First-principles data

With optB86b-vdW, we obtain for the NaCsPH (11-20) surface (space group P3m1, #156) (15.2 Å slab) an electron affinity of 2.27 eV.
Calculations on Ni<sub>2</sub>TeSe<sub>3</sub> (space group C2/m, #12) with DFT (LDA) yield a density of states within about 0.4 eV of the Fermi level of 0.520 states/eV per atom.
When BaGe7P12 (R-3) is measured, a = 12.631 Å (powder X-ray diffraction). With DFT-r2SCAN, we obtain for BaGe<sub>7</sub>P<sub>12</sub> (space group R-3, #148) a lattice constant a of 12.72 Å, a lattice constant c of 9.339 Å, a density of 3.875 g/cm³, a mean distance to the nearest neighbour of 2.306 Å and a mean distance from P to its 3 nearest neighbours of 2.319 Å.
With DFT-PBEsol, we obtain for an iron-for-gallium substitution (site 6 of 7) in AlGa<sub>7</sub>P<sub>2</sub>As<sub>6</sub> (space group R3m, #160) (1 out of 21) (remark: doubtful: it relaxed to a cell whose proportions differ from the given one's by over 8%) a net spin moment of the cell of 3.88 μB and a largest spin moment on one atom of 2.906 μB.
With PBE0, we obtain for an antimony-for-sulfur substitution (site 3 of 4) in Zn<sub>4</sub>MgS<sub>4</sub>Te (space group R3m, #160) (1 out of 16) a calculated gap between filled and empty levels of 0.000 eV.
Calculations on a copper-for-zinc substitution in InZnIrBa (space group R3m, #160) (1 out of 8) with DFT-r2SCAN yield a density of states within about 0.4 eV of the Fermi level of 0.556 states/eV per atom.
In the lab, undoped AgAlO2 (orthorhombic β, Pna21) shows a band gap of 2.95 eV. With DFT-HSE06, we obtain for a copper-for-aluminum substitution in orthorhombic silver aluminium oxide (1 out of 8) a calculated widest gap near the Fermi level of 1.468 eV, a calculated gap between filled and empty levels of 1.468 eV, a net spin moment of the cell of 2 μB and a largest spin moment on one atom of 1.036 μB.
Calculations on Sr2UCoO6 (space group Fm-3m) with DFT-r2SCAN yield a largest spin moment on one atom of 2.540 μB.
With DFT-PBEsol, we obtain for the Mn<sub>5</sub>Ge (100) surface (space group Cmmm, #65) (5.6 Å slab) (remark: doubtful) a surface energy of 2.68 J/m².
With DFT-HSE06, we obtain for the ZnCdS<sub>2</sub> (100) surface (space group P-4m2, #115) (9.8 Å slab) a mean distance to the nearest neighbour of 2.390 Å, a distance between the film's outermost nuclei of 8.453 Å and a shortest distance between two atoms of 2.287 Å.
Calculations on a neutral selenium-on-titanium antisite (site 1 of 2) in SnTi<sub>4</sub>C<sub>2</sub>Se (space group P-6m2, #187) (supercell of 32 atoms) with DFT-r2SCAN yield a density of states within about 0.4 eV of the Fermi level of 0.445 states/eV per atom.
With DFT-HSE06, we obtain for the Nb<sub>5</sub>Ta<sub>4</sub> (100) surface (space group I4/mmm, #139) (9.8 Å slab) a density of states within about 0.2 eV of the Fermi level of 0.632 states/eV per atom.
With PBEsol+DMFT, we obtain for a 2D form of NiCo<sub>3</sub>O<sub>8</sub> (space group R-3m, #166) (2-layer stack) a largest lasting moment of a d shell in the paramagnet of 0.706 μB, a largest instantaneous moment of a d shell of 1.561 μB and a mass enhancement of the quasiparticles of 1.911.
Calculations on a selenium-for-tellurium substitution in Zr<sub>3</sub>Te<sub>2</sub> (space group I4/mmm, #139) (1 out of 10) with r2SCAN+D3(BJ) yield a density of states within about 0.4 eV of the Fermi level of 0.581 states/eV per atom.
Calculations on the neutral iodine self-interstitial in potassium iododichloride (space group R-3m, #166) (28-atom cell, chemical potentials of the pure elements) with DFT-HSE06 yield a defect formation energy of 0.85 eV.
With DFT-PBEsol, we obtain for the (010) surface of LaCoAl (space group P21/c) (8.8 Å film) a calculated band gap of 0.00 eV.